Simulation summary

formula & space group & system & functional & remark & result & measured \\
\hline
Ti₂V₂C₃ & C2/m & -0.75% biaxial strain in the (001) plane & GFN1-xTB (tight binding) & - & volume 9.9 Å3/atom & - \\
Sc₆P₄SeS & C2 & - & r²SCAN & - & E_form -1.86 eV atom⁻¹ & - \\
BaAuSn & Pmmm & - & PBEsol & - & lowest zone-center optical phonon frequency (negative if imaginary) 41.58 1/cm & - \\
CdBeSeTe & R3m & - & PBE0 & - & theoretical energy gap 1.93 eV & - \\
VCuTe₂ & P2₁/m & - & PET-OMat-S (machine-learned potential) & without LO-TO splitting & maximum zone-center phonon frequency (no LO-TO splitting) 248 1/cm & - \\
Hf₂S & P6₃/mmc & - & HSE06 & - & volume 19.4 Å3/atom & - \\
Co2Pt5Ni3 & C2/m & - & PET-OMat-S (machine-learned potential) & - & volume 13.4 Å3/atom & - \\
Bi2S3 & P21/m & on the lattice of Bi2Se3 & PBEsol & doubtful & conduction-band effective mass 0.31 m_0 & Bi2S3 (Pnma): electron mass = 0.76 m_e (polycrystal, 3.4e+19 carriers per cm³, 295 K) \\
MgScZn & P4/nmm & - & r²SCAN & - & volume 19.8 Å3/atom & - \\
Sr2AlNbO6 & Fm-3m & -3% biaxial strain in the (001) plane & HSE06 & - & volume 11.3 Å3/atom & - \\
YSc2GaN4 & Cm & - & PET-OMat-S (machine-learned potential) & - & polycrystalline shear modulus in the Voigt-Reuss-Hill approximation 84.38 GPa; Hill Young's modulus EH 215.6 GPa; Poisson's ratio (Voigt–Reuss–Hill average) 0.278; isotropic aggregate VP 7.239 km s⁻¹; vt (polycrystal) 4.016 km s⁻¹; θD^el 580.4 K & - \\
SnGe₅SeTe₅ & Cm & - & PET-OMat-S (machine-learned potential) & - & lowest zone-center optical phonon frequency (negative if imaginary) 44.35 1/cm & - \\
C₆H₅NO₃ & P2₁/m & - & rev-vdW-DF2 & - & hole effective mass (harmonic mean over directions) 3.080 m_0 & - \\
Cd2PbSiP4 & I-42m & on the lattice of Cd2PbSiAs4 & GAM & - & mean density of states in a window of roughly ±0.2 eV centred on EF 0.235 states/eV per atom & - \\
La₂YMn₄Sn₄ & Immm & at 2 GPa & PBEsol+DMFT & not the ground state & largest long-lived d-shell local moment in the paramagnetic state 3.646 Bohr magnetons; maximum instantaneous local moment of a d shell 3.762 Bohr magnetons & - \\
hexagonal WC & P-6m2 & +1.2% uniaxial strain along [1-100] & HSE06 & - & mean density of states in a window of roughly ±0.2 eV centred on EF 0.092 states/eV per atom; strain energy per atom 3.150 meV per atom; uniaxial stress (tension positive) 8.214 GPa & - \\